Crystal & Symmetry & System & Functional & Remark & Formation enthalpy [eV atom⁻¹] & experimental value \\
\hline
In1 Sb3 Te4 Y8 & R$\bar{3}$m & - & DFT-PBEsol & - & -1.2 & - \\
Ag2 Au1 In4 & C2/m & - & DFT-PBEsol & - & -0.1 & - \\
ordered Zr$_{0.5}$Ti$_{1.5}$B & P1 & P1 order with 46% unlike pairs & OFR2 & doubtful: it includes the strain energy of another functional's geometry & -0.5 & - \\
Cr3 Hf2 Si1 & P6$_3$/mmc & - & MS0 & doubtful: it includes the strain energy of another functional's geometry & -0.1 & - \\
Fe1 Ga1 Mn1 Nb1 & P$\bar{4}$3m & - & DFT-PBEsol & - & -0.2 & - \\
Ca1 Cd2 O4 Sn1 & P1 & - & DFT-PBEsol & - & -1.6 & - \\
Cs1 Lu1 Te2 & P6$_3$/mmc & - & DFT-PBEsol & - & -1.3 & - \\
In3 La6 P1 Se2 & C2/m & - & MACE-MPA-0 (machine-learned potential) & - & -1.1 & - \\
In1 Sc1 Se1 Te2 & R$\bar{3}$m & - & r2SCAN+D3(BJ) & - & -1.0 & - \\
Al2 As3 In2 N1 & P$\bar{4}$m2 & - & SevenNet-l3i5 (machine-learned potential) & - & -0.2 & - \\
CaOF & C2/m & - & DFT-PBEsol & - & -3.0 & - \\
LiLaAu2Zn2 & C2/m & - & SevenNet-l3i5 (machine-learned potential) & - & -0.6 & - \\
Na2 Nb1 O4 Tl1 & I$\bar{4}$2m & - & hybrid DFT (HSE06) & - & -2.1 & - \\
MgCdTe2 & Cm & Cm order with 54% unlike pairs & SevenNet-0+D3(BJ) (machine-learned potential) & - & -0.6 & - \\
C2 Pb1 Sn1 V4 & P$\bar{6}$m2 & - & MACE-MPA-0 (machine-learned potential) & - & -0.3 & - \\
O3 Sc1 Y1 & R$\bar{3}$ & - & DFT-PBEsol & - & -3.6 & - \\
Li6 Sr1 Zn4 & P$\bar{6}$m2 & - & DFT-PBEsol & - & -0.1 & - \\
Ga4 Mn8 Ta3 Ti1 & Pm$\bar{3}$m & - & PET-OMat-S (machine-learned potential) & - & -0.3 & - \\
Al3 In4 N2 Sb5 & R3m & - & DFT (LDA) & doubtful: it includes the strain energy of another functional's geometry & 0.0 & - \\
Al1 Cu1 Zr4 & P4/mmm & - & DFT-PBEsol & - & -0.2 & - \\
C1 Ga1 Mo1 Ti1 & P$\bar{3}$m1 & - & DFT-PBEsol & - & -0.5 & - \\
Na3 S1 Se3 V1 & R3m & - & DFT-PBEsol & - & -0.9 & - \\
Bi1 Te1 & Fm$\bar{3}$m & - & AM05 & - & -0.1 & Bi1 Te1 (P-3m1): formation enthalpy = -34 kJ/mol (298 K, EMF of concentration cells) \\
Hg1 Mg1 Pb2 S4 & Pmm2 & - & DFT (r2SCAN) & - & -0.7 & - \\
MgSc4InC2 & P-6m2 & - & PET-OMat-S (machine-learned potential) & - & -0.5 & - \\
Co5 Ge6 Ni1 Zr1 & Cmm2 & - & DFT-PBEsol & - & -0.4 & - \\
MgAlBr6 & Fm-3m & - & DFT (r2SCAN) & - & -1.1 & - \\
LuNiZn4 & F-43m & - & PET-OMat-S (machine-learned potential) & - & -0.2 & - \\
Ag8Si & I4/mmm & - & DFT-PBEsol & - & 0.1 & - \\
PdNi2Co2In & P3m1 & - & SevenNet-l3i5 (machine-learned potential) & - & 0.1 & - \\
C$_2$H$_{14}$F$_4$O$_5$TeZr & P$\bar{1}$ & - & rVV10 & - & -1.3 & - \\
Cu2CdGeSe2Te2 & Fmm2 & - & DFT (r2SCAN) & - & -0.3 & - \\